Relaxed structures from a DFT study of Cd on As's site in As2Se3 (C2/m)

They can include metastable forms and reference structures, such as a clean host or a free molecule. Learned potentials proposed many of the starting structures, and made any amorphous part.

A periodic cell (As19CdSe30, charge -1), relaxed in DD-RSH-CAM:
50
Lattice="-0.8078 0 9.4708 6.8407 -9.333 0.0162 6.8407 9.333 0.0162" pbc="T T T"
Se 4.988 -5.635 0.286
Se 11.787 0.001 0.33
Se 4.987 5.635 0.287
Se 5.047 -1.99 0.383
Se 5.047 1.991 0.384
As 9.51 -3.726 1.349
As 2.702 -1.844 1.338
As 9.496 0.001 1.272
As 2.702 1.844 1.338
As 9.511 3.726 1.35
Se 7.101 -3.758 2.721
Se 7.031 -0.001 2.711
Se 7.102 3.757 2.722
Se 7.159 -7.461 2.847
Se 7.16 7.458 2.847
Se 3.479 -3.814 3.239
Se 10.243 -1.838 3.169
Se 3.537 -0.001 3.214
Se 10.244 1.836 3.167
Se 3.477 3.811 3.237
As 8.016 -1.863 4.049
As 8.017 1.862 4.048
As 8.116 -5.595 4.179
As 1.334 -0.001 4.182
As 8.118 5.593 4.181
As 4.793 -1.912 5.262
As 4.794 1.911 5.263
As 4.798 -5.607 5.399
As 11.676 -0.001 5.439
As 4.799 5.607 5.399
Se 2.59 -1.906 6.173
Se 2.59 1.905 6.174
Se 9.425 -3.693 6.303
Se 9.435 -0.001 6.272
Se 9.424 3.692 6.304
Se 5.741 -0.001 6.579
Se 5.783 -3.732 6.703
Se 5.782 3.73 6.705
Se 5.775 -7.479 6.779
Se 5.777 7.477 6.778
Cd 3.417 0 8.144
As 10.136 -1.87 8.157
As 10.138 1.866 8.157
As 3.385 -3.739 8.263
As 3.385 3.736 8.262
Se 7.888 -5.639 9.215
Se 7.842 -1.888 9.156
Se 7.842 1.885 9.158
Se 7.889 5.635 9.214
Se 0.947 -0.002 9.386

A periodic cell (As19CdSe30, net moment 1 μB), relaxed in DD-RSH-CAM:
50
Lattice="-0.8078 0 9.4708 6.8407 -9.333 0.0162 6.8407 9.333 0.0162" pbc="T T T"
Se 4.984 -5.637 0.266
Se 11.79 0 0.327
Se 4.981 5.638 0.267
Se 5.037 -1.991 0.368
Se 5.037 1.991 0.37
As 9.504 -3.724 1.335
As 2.7 -1.85 1.342
As 9.492 -0.001 1.266
As 2.694 1.845 1.343
As 9.502 3.718 1.332
Se 7.09 -3.76 2.702
Se 7.009 -0.003 2.685
Se 7.092 3.754 2.702
Se 7.155 -7.45 2.828
Se 7.163 7.443 2.827
Se 10.223 -1.845 3.148
Se 10.224 1.839 3.149
Se 3.471 -3.806 3.22
Se 3.515 -0.005 3.192
Se 3.469 3.805 3.218
As 7.99 -1.862 4.027
As 7.989 1.856 4.028
As 8.111 -5.585 4.163
As 1.309 -0.003 4.166
As 8.113 5.578 4.167
As 4.814 -1.91 5.296
As 4.822 1.91 5.298
As 4.824 -5.609 5.427
As 4.822 5.608 5.424
As 11.716 -0.001 5.451
Se 2.601 -1.9 6.182
Se 9.461 -0.002 6.239
Se 2.605 1.899 6.181
Se 9.438 -3.685 6.298
Se 9.441 3.683 6.297
Se 5.75 -0.002 6.615
Se 5.777 -3.731 6.749
Se 5.782 3.733 6.746
Se 5.799 -7.478 6.802
Se 5.799 7.474 6.797
As 10.143 -1.865 8.144
As 10.147 1.86 8.149
As 3.367 -3.741 8.247
Cd 3.403 0.001 8.15
As 3.366 3.736 8.249
Se 7.844 -1.895 9.147
Se 7.872 -5.645 9.215
Se 7.841 1.893 9.151
Se 7.872 5.637 9.216
Se 0.928 -0.007 9.393
